Computed values

Task: estimate the rev-vdW-DF2 result for Sn₄S₂SeTe (No. 6) (under biaxial strain of -0.5% in the (100) plane).
Answer: average volume per atom 27.6 A^3/atom

Q: What does DFT (PBE) give for ErV₄Cr₄Fe₄ (No. 139)?
A: The average volume per atom is 13.1 A^3/atom.

Task: estimate the DFT (PBE) result for PbLa₂TiO₆ (No. 148).
Answer: average volume per atom 15.4 A^3/atom

Q: What does PET-MAD-S 1.6 (machine-learned potential) give for Hf₃Ni₂Si₃ (No. 63) (under biaxial strain of +1.2% in the (100) plane)?
A: The average volume per atom is 15.2 A^3/atom.
Experiment gives unstrained Hf3Ni2Si3 (Cmcm) a volume of 15.35 Å³/atom (diffraction).

Task: estimate the DFT (PBEsol) result for In₂Ga₃P₂As₃ (No. 8) (under biaxial strain of +1% in the (010) plane).
Answer: average volume per atom 24.0 A^3/atom

Q: What does Tersoff (force field) give for wurtzite ZnO (No. 186) (under biaxial strain of +1.5% in the (0001) plane)?
A: The average volume per atom is 12.0 A^3/atom.
In experiments on unstrained ZnO (P63mc), the volume is 11.90 Å³/atom (298 K, diffraction).

Q: What does SevenNet-l3i5+D3(BJ) (machine-learned potential) give for GeO₂ (No. 155)?
A: The average volume per atom is 19.0 A^3/atom.
In the lab, GeO2 (P42/mnm) shows a volume of 9.20 Å³/atom (diffraction).

Task: estimate the DFT (PBEsol) result for HfO₂ (No. 29).
Answer: average volume per atom 11.0 A^3/atom
In the lab, HfO2 (P21/c) shows a volume of 11.53 Å³/atom (diffraction).

Task: estimate the r2SCAN meta-GGA result for NbW₃C₂N₂ (No. 25).
Answer: average volume per atom 10.5 A^3/atom

Task: estimate the SCAN result for NaI (Fm-3m).
Answer: average volume per atom 33.1 A^3/atom
In the lab, it shows a volume of 33.90 Å³/atom (diffraction).

Task: estimate the optB88-vdW result for ordered Hf₀.₂Ti₀.₈N (No. 71) (external pressure of 2 GPa).
Answer: average volume per atom 10.0 A^3/atom

Task: estimate the Tersoff (force field) result for SiO2 (Cc) (at 4 GPa).
Answer: average volume per atom 14.6 A^3/atom
In the lab, SiO2 (Cc) at ambient pressure shows a volume of 14.65 Å³/atom (diffraction).